Calculated properties

NbIr3Ga2 [P4/mmm] (at 5 GPa) was studied in HSE06, where its computed energy gap equals 0.00 eV.
Cd2Hg3S2Se3 [Cm] was studied in GGA-PBEsol, where its volume per atom equals 27.3 Å^3/atom.
AgRu [P4/mmm] was studied in GGA-PBEsol (remark: doubtful), where its total magnetic moment per atom equals 0.09 μ_B/atom.
C14H14N4O6 [P-1] (at 1.5 GPa) was studied in r2SCAN+D3(BJ), where its a-axis length equals 3.486 Å, its lattice constant b equals 7.312 Å, its c equals 12.25 Å, its mass per unit volume equals 1.801 g/cm³, its mean NN distance equals 1.133 Å and its shortest H nearest-neighbour distance equals 1.017 Å. Measurements on C14H14N4O6 (P-1) find a = 3.671, b = 7.603, c = 12.478 Å (single crystal, 100 K, single-crystal X-ray diffraction, on the paper's own axes).
Zn5In2S8 [I-4m2] (-0.8% uniaxial strain along [110]) was studied in HSE06, where its computed energy gap equals 2.67 eV. When unstrained Zn5In2S8 (P3m1) is measured, the band gap is 2.88 eV (powder, diffuse reflectance).
C10H8N2S2 [P21/c] (at 4 GPa) was studied in r2SCAN+D3(BJ)-ATM, where its computed minimum direct band gap equals 2.671 eV.
Within TASK, Hf2Sn3S4Se6 [P3m1] is found to have a harmonic mean of the directional hole effective masses of 0.339 m_0.
Within rev-vdW-DF2, NbVI6 [P-31m] (-1.5% uniaxial strain along [11-20]) (remark: doubtful: the cell isn't fully relaxed) is found to have a volume per atom of 34.3 Å^3/atom.
Within GGA-PBEsol, BaAg2HfSe4 [I222] is found to have a bulk modulus B0 of 36 GPa.
In2ZnSiO4 [C2/m] (+1.5% biaxial strain in the (001) plane) was studied in WC, where its DOS near EF (about ±0.2 eV) equals 0.037 states/eV per atom.
Within r²SCAN, ordered Ge0.25Si0.75 [P-4m2] is found to have a computed minimum direct band gap of 0.832 eV.
Within LDA, strontium dichloride [R-3m] is found to have a computed energy gap of 4.75 eV. When SrCl2 (Fm-3m) is measured, the band gap is 7.5 eV (Cl K and L2).
CuAl2-type iron digermanide (+1.5% uniaxial strain along [001], other dimensions held) was studied in r²SCAN, where its total magnetic moment per atom equals 0.58 μ_B/atom.
Sc4CoAg3 [P4/mmm] (+3.6% uniaxial strain along [001], other dimensions held) was studied in GGA-PBEsol, where its total magnetic moment per atom equals 0.05 μ_B/atom.
Within HSE06, MgYIr4 [F-43m] is found to have a DOS near EF (about ±0.2 eV) of 0.697 states/eV per atom.
CoPtNiSi3 [Pmm2] (-3.6% uniaxial strain along [100], other dimensions held) was studied in GGA-PBEsol, where its DOS near EF (about ±0.2 eV) equals 0.526 states/eV per atom, its strain energy equals 12.03 meV/atom and its applied uniaxial stress (σ > 0 for tension) equals -8.156 GPa.